According to SevenNet-0 (machine-learned potential), BaSrSc4O8 [F-43m] has an atomic volume of 15.1 Å³ per atom.

At the HSE06 level, Mo₂CrRuN₄ [P-3m1] shows an atomic volume of 9.4 Å³ per atom.

According to r2SCAN, rock-salt NbC [Fm-3m] (-1.6% biaxial strain in the (110) plane) has an atomic volume of 11.0 Å³ per atom. Experimentally, unstrained NbC (Fm-3m) has a volume of 11.16 Å³/atom (diffraction).

According to SCAN+rVV10, CdAsP [C2] (pressure: 2 GPa) has an atomic volume of 20.2 Å³ per atom.

At the PET-OMAD-S (machine-learned potential) level, RbYS₂ [R-3m] shows an atomic volume of 26.4 Å³ per atom. As measured, RbYS2 (R-3m) has a volume of 26.95 Å³/atom (302 K, diffraction).

At the vdW-DF-cx level, PtRh₃Al [Imm2] shows an atomic volume of 13.9 Å³ per atom.

At the PET-OMat-S (machine-learned potential) level, Cu₅SnGe [P4/mmm] shows an atomic volume of 14.8 Å³ per atom.

According to PBEsol, WSe₃O₁₂ [C2] (+1% [001] uniaxial strain) has an atomic volume of 9.9 Å³ per atom.

According to PBEsol, CaAg₂Se₄ [I4₁/a] (pressure: 4 GPa) has an atomic volume of 21.2 Å³ per atom.

According to r2SCAN, Co₅Pd₃ [R3m] (FM spin arrangement) has an atomic volume of 12.6 Å³ per atom.

At the r2SCAN+rVV10 level, CoPd₄In [Cmmm] shows an atomic volume of 15.0 Å³ per atom.

At the r2SCAN+D3(BJ) level, TiPt₂SSe₅ [P3m1] (biaxially strained by +3% in the (0001) plane) shows an atomic volume of 21.5 Å³ per atom.

At the rev-vdW-DF2 level, VMo₄S₄Se₆ [P3m1] shows an atomic volume of 19.1 Å³ per atom.

At the HSE06 level, ZrNbV₄ [Cm] shows an atomic volume of 15.6 Å³ per atom.

According to r2SCAN, RuCu₃Ga₅ [I-4m2] has an atomic volume of 15.5 Å³ per atom.

According to r2SCAN, La₂BiTe [Cmme] (biaxially strained by -0.75% in the (001) plane) has an atomic volume of 35.3 Å³ per atom.

At the PET-MAD-S 1.6 (machine-learned potential) level, ordered Hf₀.₅Ti₁.₅Sn [P-3m1] (P-3m1 ordering, 57% unlike pairs) shows an atomic volume of 18.9 Å³ per atom.

At the PBEsol level, W3N [P6322] (at 12 GPa) shows an atomic volume of 12.7 Å³ per atom.

At the r2SCAN+D3(BJ) level, Ga₄Al₄Te₃SeS₄ [P3m1] (-3% [11-20] uniaxial strain) shows an atomic volume of 24.9 Å³ per atom.

At the PET-OMat-S (machine-learned potential) level, MgTaPtAu [I-4m2] shows an atomic volume of 17.0 Å³ per atom.

At the MACE-MPA-0 (machine-learned potential) level, CaSiSe3 [Pm-3m] shows an atomic volume of 23.9 Å³ per atom.

At the r2SCAN level, Zr₄SiN₅ [R-3m] (pressure: 4 GPa) shows an atomic volume of 11.1 Å³ per atom.

At the AM05 level, Pu [I4/mmm] shows an atomic volume of 18.3 Å³ per atom. When Pu (P21/m) is measured, the volume is 20.04 Å³/atom (diffraction).

At the HSE06 level, Th₂NAsO [P2/m] shows an atomic volume of 19.7 Å³ per atom.

At the MACE-MPA-0 (machine-learned potential) level, distrontium iridium tetroxide [I4/mmm] (pressure: 15 GPa) shows an atomic volume of 13.0 Å³ per atom. In the lab, Sr2IrO4 (I41/acd) at ambient pressure shows a volume of 13.89 Å³/atom (diffraction).

At the PET-OMat-S (machine-learned potential) level, Mo₂Si₃ [P-4c2] shows an atomic volume of 15.6 Å³ per atom.

At the SevenNet-l3i5 (machine-learned potential) level, Ni₁₀AlGaAs₂ [I4/mmm] shows an atomic volume of 12.3 Å³ per atom.

At the PBEsol level, PbBPO5 [P3121] (at 1.5 GPa) shows an atomic volume of 11.7 Å³ per atom. As measured, PbBPO5 (P3121) at ambient pressure has a volume of 11.55 Å³/atom (diffraction).

According to PBEsol, Zr₂NiSi [Pmmn] has an atomic volume of 17.0 Å³ per atom.

According to r2SCAN, In₇Te [Fm-3m] (-1.5% [110] uniaxial strain) (remark: doubtful: the k-mesh, or the interpolation on it, may be too coarse) has an atomic volume of 27.7 Å³ per atom.

At the HSE06 level, SrSi₄O₉ [C2] shows an atomic volume of 10.9 Å³ per atom.

At the HSE06 level, magnesium orthogermanate [Cmc2₁] shows an atomic volume of 9.3 Å³ per atom. Experiment gives Mg2GeO4 (Fd-3m) a volume of 10.01 Å³/atom (diffraction).